Calculations on β-CuSCN (P6$_3$mc, hexagonal) with r2SCAN with spin–orbit coupling yield a SOC-corrected r2SCAN band gap of 2.15 eV. Experiment gives it a band gap of 3.6 eV.

With r2SCAN with spin–orbit coupling, we obtain for CdZnSeS (P3m1, trigonal) a SOC-corrected r2SCAN band gap of 1.03 eV. In experiments on Cd0.5Zn0.5S0.5Se0.5 (wurtzite, P63mc), the band gap is 2.45 eV (film, 300 K, optical transmission).